Simulation summary

Compound, Symmetry, Case, Functional, Calculated band gap [eV], measured
Ta₄ReWCr₂, "Pmm2, No. 25", -, r2SCAN+rVV10, 0.00, -
D03 Fe3Ga, Fm-3m, -, PBEsol, 0.00, -
delafossite AgAlO2, R-3m, -, PBEsol, 1.50, "band gap = 3.2 eV (3-layer polytype, powder, diffuse reflectance)"
Al2SbAs, Cmmm, 1 + 1 superlattice, HSE06, 1.58, -
In₂AlGaSe₆, "R3m, No. 160", 1 + 1 superlattice, HSE06+D3(BJ), 1.42, -
ScNiZn, "Imma, No. 74", -, r2SCAN, 0.00, -
Zr2Fe3W, R-3m, -, HSE06, 0.00, -
SnGeTe2, -, "sheet, two layers, parallel, Sn over a deeper Te", rSCAN, 0.00, -
RbAlAs, "C2/m, No. 12", -, LDA, 0.37, -
Sc2AlGaN4, Pm, 1 + 1 superlattice, PBEsol, 2.67, -
rhombohedral Ni₃C, -, -, TM, 0.00, -
Y₂FeAu, "P4/mmm, No. 123", -, r2SCAN, 0.00, -
MgZnC, "P3m1, No. 156", 3 + 3 superlattice, evGW0@PBEsol, 0.94, -
laitakarite (Bi₄Se₂S), -, -, LAK, 0.00, -
Hf₂B, "R3̄m, No. 166", -, r2SCAN, 0.00, -
InSn, "P4/mmm, No. 123", 1 + 1 superlattice, PBEsol, 0.00, "InSn (phase not stated): band gap = 0 eV (a metal, no gap)"
tetragonal Mo2B, I4/mcm, -, LDA, 0.00, "band gap = 0 eV (a metal, no gap)"
D022 NbPd3, I4/mmm, -, BEEF-vdW, 0.00, -
TiPt₄, "R3̄m, No. 166", -, PBEsol+DMFT, 0.00, -
In₃GaTe₂S₂, "Pm, No. 6", -, r2SCAN, 1.13, -
CdGeP2, R3m, -, r2SCAN, 0.00, "CdGeP2 (chalcopyrite, I-42d): band gap = 1.72 eV (300 K, direct, undoped)"
Pb₂H₂O₂ClBr, "P3m1, No. 156", -, SCAN, 3.30, -
HfTiWAl₂Ga, "Cm, No. 8", 1 + 1 superlattice, HSE06, 0.00, -
ordered TaAs₀.₅P₀.₅, "Cm, No. 8", -, HSE06, 0.00, -